[HSEsol] demicheleite-(Cl) (BiSCl) [Pnma]: calculated energy band gap = 2.5 eV; vs measured: band gap = 1.89 eV (experimental value quoted from Springer Materials)
[DFT-r2SCAN] trigonal Ti2C [No. 166]: calculated energy band gap = 0.0 eV
[an optimally tuned hybrid] monoclinic NaScSi2O6 [No. 15]: calculated energy band gap = 8.9 eV
[DFT-r2SCAN] cubic GaI [No. 225]: calculated energy band gap = 1.6 eV
[DFT-r2SCAN] orthorhombic Na2SeO4 [No. 70]: calculated energy band gap = 4.4 eV
[r2SCAN+U] rhombohedral CoMn2TeO6 [No. 146]: calculated energy band gap = 1.6 eV
[DD-r2SCANH with spin-orbit coupling] rhombohedral Li3AuC4 [No. 166]: calculated energy band gap = 3.3 eV
[r2SCANh] delafossite LuAgO2: calculated energy band gap = 3.3 eV
[DFT-r2SCAN] OsO3 [Pmmm]: calculated energy band gap = 0.0 eV
[DFT-HSE06] hexagonal Ca3Cu3AsP2 [No. 194]: calculated energy band gap = 0.4 eV
[DFT-HSE06] triclinic NaMoSi2O6 [No. 2]: calculated energy band gap = 3.9 eV
[r2SCAN+rVV10] monoclinic KThI4 [No. 15]: calculated energy band gap = 0.0 eV